First-principles data

Crystal; Symmetry; Case; Theory; Remark; Result; measured
GaAl2F9; P4/mmm; -; SevenNet-l3i5 (machine-learned potential); -; lowest optical phonon at the zone centre (negative if imaginary) 84.46 cm⁻¹; -
Li₄Na₂HgPb; P4/mmm; ε_biax = -0.8% in the (001) plane; DFT-PBEsol; -; "density of states within about 0.2 eV of the Fermi level 0.430 states/eV per atom; energy relative to the unstrained cell 0.416 meV/atom; mean in-plane stress, positive in tension -0.315 GPa"; -
Pb₂BiTaO₆; P4/mmm; -; DFT-r2SCAN; -; volume 15.2 Å³/atom; -
HfSSe; P3m1; -; DFT-HSE06; -; theoretical smallest direct gap 2.389 eV; -
CaMnSe₂; I4₁/amd; -; DFT-HSE06; -; "theoretical smallest direct gap 2.916 eV; largest spin moment on one atom 4.541 μB"; -
ordered PtS₀.₇₅Se₁.₂₅; P3m1; -; TPSS; doubtful: the gap is so narrow that the bands may be crossed or inverted; theoretical smallest direct gap 0.540 eV; -
cubic Ag₂O; Pn3̄m; -; LDA+U; -; volume 16.6 Å³/atom; volume = 17.98 Å³/atom (diffraction)
In3P2As; Cm; -; HSE06@PBE; -; theoretical smallest direct gap 0.906 eV; -